Calculated properties

Within DFT-HSE06, PdS (P42/mmc) is found to have a theoretical widest gap near the Fermi level of 1.068 eV and a theoretical gap between filled and empty levels of 1.068 eV. When PdS (P42/m) is measured, the band gap is 1.6 eV. Within DFT-PBEsol, an Y2TeS(11-20) slab (No. 194) (6.0 Å film) is found to have a work function of 2.98 eV. Within DFT-PBEsol, a neutral Nb monovacancy (V_Nb) in Nb3Bi (No. 223) (32-atom cell, Bi-rich) is found to have a formation energy of 2.15 eV. TaCo2NiSi5 (No. 156) was studied in PET-OMat-S (machine-learned potential), where its lowest optical phonon at the zone centre (negative if imaginary) equals 95.06 cm⁻¹. Al substituting for Zn (6-fold site) in Ta6Zn7 (R-3m) (14.3% Al) was studied in MVS, where its density of states within about 0.4 eV of the Fermi level equals 0.382 states/eV per atom. Within HSE03, an InHBr(001) slab (No. 12) (8.9 Å film) is found to have a theoretical smallest direct gap of 3.090 eV. Zr2Ti2SeS7 (No. 8) was studied in GFN1-xTB (tight binding) (remark: doubtful: the gap is so narrow that the bands may be inverted), where its mean electron effective mass equals 1.80 electron masses. Within HISS, chalcopyrite-type zinc germanium phosphide is found to have a volume of 19.8 Å³ per atom. Experiment gives it a volume of 20.05 Å³/atom (diffraction).